Computed values

## SnPdMg (F$\bar{4}$3m, No. 216)
DFT (r2SCAN) results
V/N: 20.8 Å^3/atom

## Mg7PdV8O16 (P-1)
hybrid DFT (HSE06) results
maximum atomic magnetic moment μ$_{max}$: 2.20 Bohr magnetons
J$_{s}$: 0.00 T
ferromagnetic stabilization energy relative to the lowest competing magnetic order: -194 meV per magnetic atom

## AgIrBaH$_{6}$ (F$\bar{4}$3m, No. 216)
DFT-PBEsol results
net magnetization: 0.00 μB per atom

## Pd$_{4}$LaCaSi$_{4}$ (P4/mmm, No. 123)
DFT (r2SCAN) results
B$_{0}$: 121 GPa

## Ca2ZrTiGe2O10 (P-1)
hybrid DFT (HSE06) results
calculated band-gap energy: 4.97 eV

## La4Ge7 (C2221)
DFT (r2SCAN) results
ΔE$_{f}$: -0.83 eV/atom

## (21$\bar{3}$1) WIn$_{6}$O$_{12}$ surface (R$\bar{3}$, No. 148)
DFT (r2SCAN) results
remark: perhaps lowered by a distortion
surface formation energy: 1.01 J/m^2

## SrB$_{4}$Se$_{7}$ (Pmn2$_{1}$, No. 31)
DFT (r2SCAN) results
net magnetization: 0.00 μB per atom

## (001) SnSr$_{2}$O$_{4}$ surface (P4$_{2}$/ncm, No. 138)
DFT (r2SCAN) results
surface formation energy: 0.84 J/m^2

## zinc-blende BN
DFT (r2SCAN) results
crystal density: 3.50 g/cm^3
E$_{compound}$ − E$_{competing}$ phases: 59 meV/atom
atomisation energy per atom: 6.81 eV/atom
experiment: density 3.48 g/cm³ (cubic (β)), cohesive energy 6.7 eV per atom (zincblende)

## (110) CdAu$_{2}$Zr surface (Fm$\bar{3}$m, No. 225)
DFT (r2SCAN) results
workfunction: 4.24 eV

## (102) Ru$_{2}$SiB$_{2}$ surface (I4/mmm, No. 139)
DFT (r2SCAN) results
workfunction: 4.69 eV

## SnCs$_{2}$O$_{12}$H$_{6}$ (P$\bar{3}$, No. 147)
r²SCAN+rVV10 results
V/N: 11.7 Å^3/atom
experiment: volume 12.02 Å³/atom (150 K, diffraction)

## Bi$_{3}$Hf$_{4}$Sb (P4mm, No. 99), spin-paired calculation
r²SCAN+rVV10 results
ΔE$_{f}$: -0.32 eV/atom

## HeCa3Al2O6 (I4/mmm)
hybrid DFT (HSE06) results
calculated minimum vertical gap between the valence and conduction bands: 6.38 eV

## Hf$_{3}$ScN$_{4}$ (Pm$\bar{3}$m, No. 221), nickel interstitial ($\mathrm{Ni_{i}}$)
DFT (r2SCAN) results
E$_{b}$ of one added Ni atom: -6.36 eV
lattice volume expansion due to a single nickel interstitial: 14.8 Å^3
change in total magnetic moment of the cell on adding one Ni atom: 0.00 Bohr magnetons

## Zn$_{2}$Si$_{2}$As$_{3}$P (C2, No. 5)
r²SCAN+rVV10 results
crystal density: 4.47 g/cm^3
E$_{compound}$ − E$_{competing}$ phases: 3 meV/atom
atomisation energy per atom: 3.51 eV/atom

## Bi2Au4O5 (Pnna)
B3LYP results
calculated minimum vertical gap between the valence and conduction bands: 2.52 eV
crystal density: 10.33 g/cm^3
E$_{compound}$ − E$_{competing}$ phases: 72 meV/atom

## LaNd2Co (Pnma), (021) surface
DFT (r2SCAN) results
surface formation energy: 0.85 J/m^2

## rhombohedral NbKO$_{3}$
hybrid DFT (HSE06) results
calculated band-gap energy: 3.57 eV

## Bi$_{4}$As$_{3}$Se (Pm, No. 6)
the RPA on formation and cohesion (on r²SCAN's orbitals) results
RPA formation energy: -0.03 eV/atom
cohesive energy in the random-phase approximation: 2.65 eV/atom

## Dy2InSe (P63/mmc)
DFT (r2SCAN) results
B$_{0}$: 69 GPa

## Bi$_{2}$SrSe$_{4}$ (R$\bar{3}$m, No. 166)
HSE06+D3 results
ΔE$_{f}$: -0.94 eV/atom

## Si2S (Cmcm)
hybrid DFT (HSE06) results
calculated band-gap energy: 0.68 eV